{"formula": "monoclinic CdFe2O6Sr3", "sg": "C2/m, no. 12", "case": "-1.6% biaxial strain parallel to (100)", "xc": "PW91", "calculated band gap [eV]": 0.00}
{"formula": "BaPbTi2O6", "sg": "P4/mmm", "case": "at 15 GPa", "xc": "PET-OMAD-S (machine-learned potential)", "remark": "without LO-TO splitting", "highest optical phonon frequency at Γ [cm^-1]": 761}
{"formula": "trigonal ordered Hg0.25Zn0.75S0.875Se0.125", "sg": "P3m1, no. 156", "xc": "Stillinger-Weber (force field)", "elastic stiffness coefficient c44 [GPa]": 23.93}
{"formula": "WS2", "sg": "P63/mmc", "case": "+1.5% biaxial strain in the (0001) plane", "xc": "PBE+D3(BJ)", "cell volume per atom [A^3/atom]": 17.9, "observed": "unstrained WS2 (P63/mmc): volume = 17.68 Å³/atom (diffraction)"}
{"formula": "rhombohedral C5Nb2Si3", "sg": "R3m, no. 160", "xc": "LDA (VWN)", "DOS near E_F (about ±0.2 eV) [states/eV per atom]": 0.249}
{"formula": "rhombohedral CoMo", "sg": "R-3m, no. 166", "case": "-0.75% biaxial strain parallel to (0001)", "xc": "EAM (force field)", "energy relative to the unstrained structure [meV per atom]": 1.203, "average of the two in-plane principal stresses (tension taken as positive) [GPa]": -1.878}
{"formula": "rock-salt scandium monosulfide", "case": "-1.5% biaxial strain parallel to (110)", "xc": "GGA-PBEsol", "cell volume per atom [A^3/atom]": 16.8, "observed": "unstrained ScS (Fm-3m): volume = 17.23 Å³/atom (diffraction)"}
{"formula": "monoclinic BiSbTe4Tl2", "sg": "C2/m, no. 12", "case": "under uniaxial strain of +1.5% in the [100] direction", "xc": "PET-OMat-S (machine-learned potential)", "energy relative to the unstrained structure [meV per atom]": 0.525, "uniaxial stress (+ tensile, − compressive) [GPa]": 0.327}
{"formula": "cubic BiCl6Rb2Tl", "sg": "Fm-3m, no. 225", "xc": "GGA-PBEsol", "calculated band gap [eV]": 1.73}
{"formula": "rhombohedral ordered In0.5Ga0.5AlO3", "sg": "R3, no. 146", "case": "under uniaxial strain of +2% in the [0001] direction", "xc": "GGA-PBEsol", "energy relative to the unstrained structure [meV per atom]": 3.331, "uniaxial stress (+ tensile, − compressive) [GPa]": 5.686}
{"formula": "cubic boron phosphide", "xc": "PBE+D3(BJ)", "average ε_∞": 9.181, "observed": "electronic permittivity = 8.6 (zincblende)"}
{"formula": "trigonal AsGa2In2N3", "sg": "P3m1, no. 156", "case": "under 2 GPa pressure", "xc": "LDA", "calculated band gap [eV]": 0.00}